First-principles data

Task: estimate the vdW-DF2 result for monoclinic Ga2O3 (uniaxially strained by -1.6% along [100]).
Answer: cell volume per atom 11.5 Å³/atom
In experiments on unstrained Ga2O3 (C2/m), the volume is 10.44 Å³/atom (273 K, diffraction).

Task: estimate the mBEEF result for YTi2Al4 in I4/mmm.
Answer: cell volume per atom 18.2 Å³/atom